Calculated properties

* Cd1 I4 Li2 (P-42m): PBEsol (remark: without LO-TO splitting) ω_max(Γ) 309 cm-1
* Al2SSe2 (C2/m): PBEsol (remark: doubtful) conduction-band effective mass 0.39 m_0
* H1 Se1 Tl1 (P-1): HSE06+D3(BJ) (remark: without LO-TO splitting) ω_max(Γ) 4264 cm-1
* Au1 Cu4 Sb1 (F-43m): HSE06 lowest Γ-point phonon frequency excluding acoustic modes (imaginary reported as negative) 20.70 cm-1
* Cu3 O1 Rb1 Se1 (P3m1): PBEsol formation enthalpy -0.5 eV/atom
* fcc elemental rhodium: PBEsol V/N 14 Å³ per atom [lab value: volume 13.75 Å³/atom (diffraction)]
* As1 Ga3 N3 Sb1 (P3m1), keeping the Ga3AlN3As lattice: HSE06 DOS within ~0.2 eV of E_F 0.144 states/eV per atom
* Ba3Hf2O7 (I4/mmm), -1.5% biaxial strain in the (100) plane: GW (G₀W₀@r2SCAN) calculated lowest direct band-gap energy E_dir 5.175 eV
* Al1 Cu1 S1 Se1 (I2_12_12_1): HSE06 V/N 20 Å³ per atom
* Cs1 F4 K1 Rb2 (Imm2): HSE06 lowest Γ-point phonon frequency excluding acoustic modes (imaginary reported as negative) -48.26 cm-1
* Ru1 Si1 V1 (I4mm): r2SCAN+D3(BJ)-ATM DOS within ~0.2 eV of E_F 0.570 states/eV per atom, Fermi-surface average of v_F 3.722 10⁵ m/s, Drude plasma energy ħω_p averaged over directions 4.434 eV, ab-plane unscreened plasma frequency 4.182 eV, free-carrier plasma energy in the c direction 4.901 eV, mean ρ_0 × λ over crystal directions 10.94 10⁻¹⁶ Ω m²
* Ca1 O6 Rh2 (P-31m): HSE12s maximum atom-resolved spin moment 0.830 μ_B
* Ca1 Pb1 Sr2 Te4 (P2/m), [001] axis strained uniaxially by +0.5%: HSE06 calculated lowest direct band-gap energy E_dir 2.818 eV, total energy per atom referenced to zero strain 0.131 meV/atom, axial stress under uniaxial loading (tensile positive) 0.238 GPa
* Ag5 Bi1 F8 (C2/m): r2SCAN (remark: doubtful) m_h* (harmonic average over directions) 4.532 m_0
* Ge1 O6 Pb1 Te1 (P312): SevenNet-0 (machine-learned potential) (remark: without LO-TO splitting) ω_max(Γ) 650 cm-1
* CdAg (I41/amd): PBEsol bulk resistivity at room temperature 4 μΩ cm [lab value: CdAg (Pm-3m): resistivity 6.6 μΩ cm (298 K)]
* ordered Mg0.5Zn0.5Se (P3m1), P = 3 GPa: PBEsol (remark: without LO-TO splitting) ω_max(Γ) 312 cm-1
* Cd1 Ga1 In1 Se2 Te2 (C2), P = 1 GPa: HSE06 calculated lowest direct band-gap energy E_dir 1.821 eV
* germanium (P4_2/mnm): GFN1-xTB (tight binding) calculated energy band gap 0.5 eV
* Ir1 Ni2 Sr2 (Immm): BEEF-vdW DOS within ~0.2 eV of E_F 0.716 states/eV per atom
* Bi1 Cl1 O2 Sn1 (I4mm): TM conduction-band effective mass 0.30 m_0
* As2 Br2 O6 Ti1 (P-3): rVV10 bulk modulus B_0 48 GPa
* KSnHI2 (P21/m), on the lattice of KSnFI2: rVV10 calculated energy band gap 2.2 eV
* Cd4 Mg1 S1 Se4 (Imm2): PET-OMAD-S (machine-learned potential) V/N 27 Å³ per atom
* Li1 Se2 Y1 (P3m1): r2SCAN m_h* (harmonic average over directions) 0.502 m_0
* AgGaSi5 (P4/mmm): r2SCAN formation enthalpy 0.6 eV/atom
* Cs2 Hg1 Te2 (I4/mmm): LDA formation enthalpy -0.7 eV/atom
* As1 Ca3 F3 (P2_1/m): PBEsol conduction-band effective mass 0.45 m_0
* ordered MgGe0.5Sn0.5 (I4/mmm): PBEsol DOS within ~0.2 eV of E_F 0.400 states/eV per atom, Fermi-surface average of v_F 11.47 10⁵ m/s, Voigt–Reuss–Hill shear modulus 11.84 GPa, VRH Young's modulus 33.13 GPa, C11 64.35 GPa, C12 57.29 GPa
* Cu1 In1 Si1 Te4 (I-4): HSE06 calculated lowest direct band-gap energy E_dir 1.945 eV, m_h* (harmonic average over directions) 0.295 m_0
* Al3 Ge2 Sc3 Zn1 (P-62m): AM05 DOS within ~0.2 eV of E_F 0.504 states/eV per atom
* Co1 Mg1 O2 (P4/mmm): PBEsol (remark: not the ground state; without LO-TO splitting) ω_max(Γ) 489 cm-1